Computed values

formula	symmetry	method	remark	result	expt.
C8H12N2O3	P-1, triclinic	HSE06 hybrid DFT	-	calculated smallest direct band-gap energy E_g,dir 4.23 eV; calculated E_g (with SOC) 4.11 eV	-
Ag5SbS4	Cmc21, orthorhombic	HSE06 hybrid DFT	-	calculated smallest direct band-gap energy E_g,dir 1.56 eV; calculated E_g (with SOC) 1.53 eV; calculated direct band gap with SOC 1.54 eV	band gap = 1.6 eV (stephanite), band gap = 1.62 eV (stephanite, powder, diffuse reflectance spectroscopy)
C5H4N2O2	Pnma, orthorhombic	HSE06 hybrid DFT	-	calculated smallest direct band-gap energy E_g,dir 4.02 eV; calculated E_g (with SOC) 3.94 eV	-
CaCdSbI	R-3m, rhombohedral	HSE06 hybrid DFT	-	calculated smallest direct band-gap energy E_g,dir 1.40 eV; calculated E_g (with SOC) 1.16 eV; calculated direct band gap with SOC 1.18 eV	-
Ba2ScHO3	P4/nmm, tetragonal	HSE06 hybrid DFT	-	calculated smallest direct band-gap energy E_g,dir 5.03 eV; calculated E_g (with SOC) 4.90 eV	-
BaUTaO6	P-31c, trigonal	HSE06 hybrid DFT	-	calculated smallest direct band-gap energy E_g,dir 3.59 eV	-
PbTiF5	C2/c	r²SCAN+U	-	calculated smallest direct band-gap energy E_g,dir 2.29 eV; calculated E_g (with SOC) 2.13 eV	-
AgHfCl6	C2/m, monoclinic	HSE06 hybrid DFT	-	calculated smallest direct band-gap energy E_g,dir 1.49 eV; calculated E_g (with SOC) 1.43 eV	-
C18H14OS2	P-1, triclinic	HSE06 hybrid DFT	-	calculated smallest direct band-gap energy E_g,dir 3.27 eV; calculated E_g (with SOC) 3.22 eV	-
bismuth zinc titanate (Bi2ZnTiO6)	P4mm, tetragonal	HSE06 hybrid DFT	-	calculated smallest direct band-gap energy E_g,dir 3.39 eV; calculated E_g (with SOC) 2.25 eV; calculated direct band gap with SOC 2.99 eV	-
YAG (Y3Al5O12)	Ia-3d	GW (G0W0@r²SCAN)	-	calculated smallest direct band-gap energy E_g,dir 7.42 eV; quasi-particle pole strength at the valence band top 0.80; QP renormalization factor Z_CBM 0.85; calculated E_g (with SOC) 7.41 eV; calculated direct band gap with SOC 7.41 eV	optical gap = 6.4 eV (garnet, single crystal), band gap = 6.6 eV (garnet)
TbYAg2Se4	Cmm2	r2SCAN meta-GGA	4f levels left out	calculated smallest direct band-gap energy E_g,dir 1.36 eV	-
BaAg4S3	Cmcm, orthorhombic	HSE06 hybrid DFT	-	calculated smallest direct band-gap energy E_g,dir 1.10 eV; calculated E_g (with SOC) 1.09 eV	-
CoMnWO6	P-31c, trigonal	r²SCAN+U	-	calculated smallest direct band-gap energy E_g,dir 2.10 eV; calculated E_g (with SOC) 1.99 eV	-
Fe2BP3O12	P63/m, hexagonal	HSE06 hybrid DFT	-	calculated smallest direct band-gap energy E_g,dir 4.15 eV	-
Rb2HgGeO4	I-4, tetragonal	r2SCAN meta-GGA	-	calculated smallest direct band-gap energy E_g,dir 2.04 eV; calculated E_g (with SOC) 1.95 eV	-
KSnVSe4	Pm	HSE06 hybrid DFT	-	calculated smallest direct band-gap energy E_g,dir 1.37 eV; calculated E_g (with SOC) 1.18 eV	-
Cr2PaIO8	Cmmm, orthorhombic	HSE06 hybrid DFT	-	calculated smallest direct band-gap energy E_g,dir 3.02 eV; calculated E_g (with SOC) 2.53 eV	-
Ni4B2S6O25	P-3, trigonal	HSE06 hybrid DFT	-	calculated smallest direct band-gap energy E_g,dir 5.72 eV	-
AgWSbO6	P-31c, trigonal	HSE06 hybrid DFT	-	calculated smallest direct band-gap energy E_g,dir 2.11 eV; calculated E_g (with SOC) 1.83 eV; calculated direct band gap with SOC 2.06 eV	-
Rb5ICl4	C2/m, monoclinic	HSE06 hybrid DFT	-	calculated smallest direct band-gap energy E_g,dir 5.03 eV; calculated E_g (with SOC) 4.84 eV; calculated direct band gap with SOC 4.84 eV	-
Cs4Ni3F10	Cmce	HSE06 hybrid DFT	-	calculated smallest direct band-gap energy E_g,dir 6.25 eV	-
Dy4O4Se3	Amm2, orthorhombic	HSE06 hybrid DFT	4f levels left out	calculated smallest direct band-gap energy E_g,dir 2.00 eV	Dy4O4Se3 (Cmcm): band gap = 1.32 eV (powder, diffuse reflectance)
Li4Fe3TeO12	P2, monoclinic	HSE06 hybrid DFT	-	calculated smallest direct band-gap energy E_g,dir 1.64 eV; calculated E_g (with SOC) 1.61 eV	-
C18H12	P21/c, monoclinic	HSE06 hybrid DFT	-	calculated smallest direct band-gap energy E_g,dir 2.35 eV; calculated E_g (with SOC) 2.15 eV	-
FrAgF3	I4/mcm, tetragonal	r2SCAN meta-GGA	-	calculated smallest direct band-gap energy E_g,dir 0.33 eV; calculated E_g (with SOC) 0.33 eV	-
Cs2YScSe4	P-3m1, trigonal	HSE06 hybrid DFT	-	calculated smallest direct band-gap energy E_g,dir 3.22 eV; calculated E_g (with SOC) 2.29 eV; calculated direct band gap with SOC 3.07 eV	-
SrBr2·6H2O	P321	GW (G0W0@r²SCAN)	-	calculated smallest direct band-gap energy E_g,dir 7.30 eV; quasi-particle pole strength at the valence band top 0.82; QP renormalization factor Z_CBM 0.87; calculated E_g (with SOC) 7.26 eV; calculated direct band gap with SOC 7.26 eV	-
BaPbMnSe3	Cmcm, orthorhombic	HSE06 hybrid DFT	-	calculated smallest direct band-gap energy E_g,dir 2.20 eV; calculated E_g (with SOC) 1.88 eV	-
trivanadium tetrasulfide (V3S4)	C2/m, monoclinic	HSE06 hybrid DFT	-	calculated smallest direct band-gap energy E_g,dir 0.41 eV	-
YZn3N3	P63/mmc, hexagonal	HSE06 hybrid DFT	-	calculated smallest direct band-gap energy E_g,dir 1.85 eV; calculated E_g (with SOC) 1.83 eV	-
Rb2PrUS4	P2/m	HSE06 hybrid DFT	4f levels left out	calculated smallest direct band-gap energy E_g,dir 0.71 eV	-